PW91 predicts that TaW5N6 (space group Cm, monoclinic) has a theoretical band gap of 0.00 eV. r²SCAN gives ordered Si0.5Ge0.25Sn0.25 (space group Pmm2, orthorhombic) (+1% biaxial strain in the (001) plane) a theoretical band gap of 0.26 eV. PBE0@PBE predicts that CaTa2O6 (space group P4_2/mnm, tetragonal) has a theoretical band gap of 5.07 eV. When CaTa2O6 (phase not stated) is measured, the band gap is 4.0 eV. HSE gives ordered Hf0.75Zr0.25O2 (space group Cmmm, orthorhombic) a theoretical band gap of 5.11 eV. LDA predicts that B2 YMg (space group Pm-3m) has a theoretical band gap of 0.00 eV. r²SCAN gives vacancy-ordered double perovskite Cs2SnCl6 (space group Fm-3m) (+2.4% biaxial strain in the (001) plane, other dimensions held) a theoretical band gap of 3.24 eV. As measured, unstrained Cs2SnCl6 (cubic vacancy-ordered perovskite, Fm-3m) has an optical gap of 4.4 eV (powder, optical absorption). GGA-PBE gives RbGaF4 (space group I-4m2, tetragonal) a theoretical band gap of 5.04 eV. HSE gives ordered GeS0.25Se0.25Te0.5 (space group Pm, monoclinic) (-2.4% biaxial strain in the (001) plane, other dimensions held) a theoretical band gap of 0.39 eV.